DFT results

HSE06+D3 run on C₂H₆Zn in P2₁/c, monoclinic, at 2 GPa (remark: doubtful: two programs disagree under rVV10) finished: lattice constant b = 6.602 Å; vs experiment: C2H6Zn (P21/c): b = 7.497 Å (single crystal, 150 K, single-crystal X-ray diffraction, on the paper's own axes)